With DFT (PBEsol), we obtain for Rb2Li2ZrSe4 in C222 a volume per atom of 29.2 Å³/atom.
With r2SCAN meta-GGA, we obtain for orthorhombic ZrRuCoSi2 in F222, orthorhombic a volume per atom of 14.4 Å³/atom.
Measurements on unstrained C6HF5O (Cc) find a volume of 12.02 Å³/atom (292 K, diffraction). With PET-OMat-S+D3(BJ) (machine-learned potential), we obtain for monoclinic C6HF5O in Cc, monoclinic (uniaxial strain ε = -2% along [100]) a volume per atom of 11.9 Å³/atom.
With SevenNet-0 (machine-learned potential), we obtain for orthorhombic PtCuRuTa in Pmmm, orthorhombic (remark: doubtful: it relaxed to a cell whose proportions differ from the given one's by over 8%) a volume per atom of 14.8 Å³/atom.